Simulation summary

Experimentally, undoped V2O5 (orthorhombic, Pmmn) has an optical gap of 2.2 eV (single crystal, optical absorption edge).
Task: estimate the HSE06 result for the Pt(V) defect in B-divanadium pentoxide (C2/c, No. 15) (dopant: Pt, 12.5%).
Answer: theoretical maximum gap around the Fermi energy 1.258 eV, theoretical energy gap between occupied and unoccupied states 0.941 eV, total spin moment per cell 1 μ_B and maximum site-projected spin moment 0.418 μ_B

In the lab, undoped Bi4Si3O12 (I-43d) shows an optical gap of 4.35 eV (single crystal, transmission cut-off wavelength).
Task: estimate the r2SCAN+rVV10 result for the Be(Si) defect in eulytite (bismuth orthosilicate) (on 1 of 6 sublattice sites).
Answer: theoretical maximum gap around the Fermi energy 4.244 eV and theoretical energy gap between occupied and unoccupied states 0.000 eV

Task: estimate the HSE06 result for the Hg(In) defect in InCaCl3 (Cmcm, No. 63) (on 1 of 6 sublattice sites).
Answer: theoretical maximum gap around the Fermi energy 2.734 eV, theoretical energy gap between occupied and unoccupied states 1.205 eV, total spin moment per cell 1 μ_B and maximum site-projected spin moment 0.500 μ_B

Task: estimate the PBEsol result for the Ba(La) defect in FeLa2LiO6 (R-3, No. 148) (on 1 of 8 sublattice sites) (remark: not the ground state).
Answer: theoretical maximum gap around the Fermi energy 0.587 eV and theoretical energy gap between occupied and unoccupied states 0.000 eV

Task: estimate the HSE06 result for AlIn6Sb7 (P1, No. 1).
Answer: theoretical maximum gap around the Fermi energy 0.647 eV and theoretical energy gap between occupied and unoccupied states 0.647 eV

In the lab, undoped In2Ag2SiSe6 (Cc) shows an optical gap of 1.68 eV (single crystal, 300 K).
Q: What does r2SCAN+D4 give for the neutral V(Se) defect (site 4 of 6) in In2Ag2SiSe6 (Cc, No. 9) (44-site supercell)?
A: The theoretical maximum gap around the Fermi energy is 1.125 eV and the theoretical energy gap between occupied and unoccupied states is 1.125 eV.

Task: estimate the r2SCAN result for the Hg(Zn) defect (site 2 of 6) in Zn6CdS7 (R3m, No. 160) (on 1 of 18 sublattice sites).
Answer: theoretical maximum gap around the Fermi energy 1.984 eV and theoretical energy gap between occupied and unoccupied states 1.984 eV

Q: What does PBEsol give for the neutral V(Al) defect (site 5 of 5) in ordered AlAs0.4Sb0.6 (Cm, No. 8) (70-site supercell)?
A: The theoretical maximum gap around the Fermi energy is 0.703 eV and the theoretical energy gap between occupied and unoccupied states is 0.000 eV.